| Crystal | Space group | Theory | Result | measured |
|---|---|---|---|---|
| Au | Fm-3m | MACE-MPA-0 (machine-learned potential) | V/N 18.1 A^3/atom | volume 16.96 Å³/atom (diffraction) |
| alpha-V2O5 | Pmmn | HSE06+D3 | energy at which optical absorption first reaches 10 per micrometre 3.998 eV; reflectivity R(λ = 589 nm) 13.81 %; index of refraction at 589 nm 2.183; extinction coefficient k at 589 nm 0.000; index of refraction at 193 nm 2.002; extinction coefficient k at 193 nm 1.073 | refractive index 2.42 |